Compound	Space group	System	Theory	Mean atomic volume [Å^3/atom]	experiment
monoclinic Ba₂LaIrO₆	C2/m, #12	-0.5% (001) biaxial strain	CHGNet 0.3.0 (machine-learned potential)	16.1	-
MnP-type PdSi	Pnma	at 3 GPa	PET-OMat-S (machine-learned potential)	14.8	PdSi (Pnma) at ambient pressure: volume 14.51 Å³/atom (diffraction)
triclinic C₅H₄N₂O₃Se₂	P-1, #2	-	HSE06+D3(BJ)	11.7	-
monoclinic BeAs₂	C2/c, #15	+0.8% (001) biaxial strain	r²SCAN	19.1	-
Sc9In2GaN3	P-3m1	-	r²SCAN	17.5	-
orthorhombic perovskite yttrium scandate	-	under uniaxial strain of -2% in the [001] direction	GGA-PBEsol	12.0	-
In4SnSb2Se	Fmm2	-	PET-OMAD-S (machine-learned potential)	33.5	-
Y5CoHg4	P4/mmm	-	r²SCAN	24.3	-